Computed values

crystal & symmetry & case & method & remark & result & observed \\
\hline
francisite (BiCu$_3$O$_2$(SeO$_3$)$_2$Cl) & - & structure relaxed with r2SCAN+D4 & hybrid DFT (HSE06) & on the structure from r²SCAN+D4 & electronic permittivity 3.96 & - \\
ZrSeS & #156 & using the r2SCAN-rVV10 relaxed structure & DD-RSH-CAM with spin-orbit coupling & - & calculated band gap 1.27 eV & ZrSeS (alloy, P-3m1): band gap = 1.32 eV (optical absorption) \\
Ba$_3$MgTa$_2$O$_9$ & #164 & - & vdW-DF2 & - & lattice constant a 5.916 Å; lattice constant c 7.267 Å & a = 5.774, c = 7.094 Å (diffraction) \\
karrooite (MgTi$_2$O$_5$) & #63 & - & PET-MAD (a learned potential that was trained on r2SCAN), at its own relaxed structure and not DFT's & - & energy of formation -3.28 eV/atom & formation enthalpy = -2509 kJ/mol (298 K, NIST-JANAF thermochemical tables) \\
InBr$_3$ & #12 & - & vdW-DF3-opt2 & - & lattice constant a 6.741 Å; lattice constant b 11.670 Å; lattice constant c 6.650 Å; cell angle β 109.26 degrees & a = 6.646, b = 11.641, c = 6.633 Å (diffraction, on the paper's own axes) \\
CoGa$_2$O$_4$ & #74 & - & r2SCAN0 & - & lattice constant a 5.754 Å; lattice constant b 5.887 Å; lattice constant c 8.296 Å & - \\
CrF$_3$ & #167 & - & HSE06+D3 & D3 may have made this false; in its own antiferromagnetic order & net moment 0.00 μB/atom & - \\
hexagonal WC & - & - & r2SCAN+rVV10 & - & isotropic shear modulus 301 GPa; isotropic Young's modulus 726 GPa; isotropic Poisson's ratio 0.205; elastic constant C11 748 GPa; elastic constant C12 247 GPa; elastic constant C13 178 GPa & shear modulus = 270 GPa (ceramic, typical value), Young's modulus = 700 GPa (approximate), Poisson's ratio = 0.22 (298 K), C11 = 720 GPa (single crystal, ultrasonic pulse-echo), C12 = 254 GPa (single crystal, ultrasonic pulse-echo), C13 = 267 GPa (single crystal) \\